DFT results

Task: estimate the DFT (PBEsol) result for Al2SSeTe [Cm, #8].
Answer: volume 25.9 Å3/atom

Q: What does DFT (PBEsol) give for Sm2Rh6BC [Fm-3m]?
A: The volume is 14.4 Å3/atom.

Experiment gives unstrained LuCuSi (P63/mmc) a volume of 17.33 Å³/atom (diffraction).
Task: estimate the WC result for LuCuSi [P63mc, #186] (+1% biaxial strain in the (0001) plane).
Answer: volume 16.9 Å3/atom

Q: What does HSE06 hybrid DFT give for TaRuFe4 [F-43m, #216] (remark: doubtful)?
A: The lowest zone-centre optic mode frequency (negative when imaginary) is 147.7 1/cm.

Task: estimate the DFT (PBEsol) result for Cs2CdSe2 [Ibam].
Answer: elastic Debye temperature θ_D 116.4 K

Q: What does vdW-DF-C09 give for ordered Mg0.5Hg0.5O [Pmmn, #59] (remark: doubtful: it includes the strain energy of another functional's geometry)?
A: The formation energy from the elements is -1.69 eV per atom.

Q: What does vdW-DF2 give for RbAgF2 [R-3m, #166]?
A: The hole conductivity effective mass (directional harmonic mean) is 4.913 m0, the Voigt–Reuss–Hill shear modulus is 4.11 GPa, the modulus of elasticity (Hill average) is 11.68 GPa, the second-order elastic constant C11 is 23.41 GPa and the second-order elastic constant C12 is 17.80 GPa.

Q: What does r2SCAN meta-GGA give for Zr6Al3CN2 [C2/m, #12]?
A: The average distance from the Zr site to its 3 nearest neighbors is 2.278 angstrom.

Task: estimate the DFT (PBEsol) result for SrPdH6 [R-3m] (-2.25% uniaxial strain along [0001]).
Answer: lowest zone-centre optic mode frequency (negative when imaginary) 93.01 1/cm, ⟨ε_∞⟩ 6.136, n_∞ (orientational average) 2.477 and optical birefringence (extraordinary minus ordinary) 0.114

Task: estimate the DFT (PBEsol) result for K4SiGeP4 [I222, #23] (+2% uniaxial strain along [001], other dimensions held).
Answer: lowest zone-centre optic mode frequency (negative when imaginary) 74.93 1/cm, ⟨ε_∞⟩ 5.877 and n_∞ (orientational average) 2.424

Q: What does r2SCAN+D3(BJ)-ATM give for Au4Sn3GeAs4 [P1]?
A: The excess enthalpy over a mechanical mixture of C2 AuSnAs and C2 AuGeAs is 7.737 meV atom⁻¹.

Task: estimate the r2SCAN meta-GGA result for beta-MoSi2 [P6222, #180] (-2.4% biaxial strain in the (10-10) plane).
Answer: lowest zone-centre optic mode frequency (negative when imaginary) 201.0 1/cm

Q: What does r2SCAN meta-GGA give for WSi [Amm2]?
A: The volume is 14.8 Å3/atom.

Task: estimate the DFT (PBEsol) result for LaNi2In [R-3m, #166].
Answer: second-order elastic constant C13 48.16 GPa, second-order elastic constant C33 99.63 GPa, second-order elastic constant C44 29.19 GPa, direction-averaged Drude plasma frequency 4.500 eV, ab-plane unscreened plasma frequency 5.078 eV and Drude ħω_p (c-axis component) 3.031 eV

Task: estimate the mBEEF result for In4GeSb2S [I-42m, #121].
Answer: volume 31.6 Å3/atom

Q: What does DFT (PBEsol) give for CdCu2ZnO4 [P-42m, #111]?
A: The average DOS within approximately ±0.4 eV of the Fermi level is 0.349 states/eV per atom, the electron spin polarization in an energy window around E_F is 28.70 %, the Voigt–Reuss–Hill shear modulus is 36.05 GPa, the modulus of elasticity (Hill average) is 98.36 GPa, the highest Gamma-point phonon wavenumber of the calculated cell is 530.1 1/cm and the maximum site-projected spin moment is 0.573 μ_B.

Q: What does HSE06 hybrid DFT give for Ti4IrPt [P4/mmm]?
A: The formation energy from the elements is -0.82 eV per atom.

Task: estimate the DFT (PBEsol) result for Cs2NaRhCl6 [Fm-3m, #225] (remark: doubtful).
Answer: ⟨ε_∞⟩ 3.442 and n_∞ (orientational average) 1.855

Task: estimate the HSE06 hybrid DFT result for MgRhZn [Amm2, #38] (+3% biaxial strain in the (100) plane).
Answer: volume 15.3 Å3/atom

Task: estimate the WC result for Zr3TiN [Pm-3m] (remark: without LO-TO splitting).
Answer: ω_max(Γ) 546 1/cm

Q: What does PET-OMat-S (machine-learned potential) give for TiTaCN [P31m, #157]?
A: The K_0 is 226 GPa.

Q: What does OFR2 give for AuPS2 [Cm, #8]?
A: The hole conductivity effective mass (directional harmonic mean) is 0.850 m0.

Task: estimate the HSE06 hybrid DFT result for CsKPbF6 [P3m1] (-1% biaxial strain in the (0001) plane).
Answer: calculated smallest direct gap 5.678 eV

Task: estimate the SevenNet-l3i5 (machine-learned potential) result for Ni5Pb [Cmmm, #65] (remark: without LO-TO splitting).
Answer: ω_max(Γ) 250 1/cm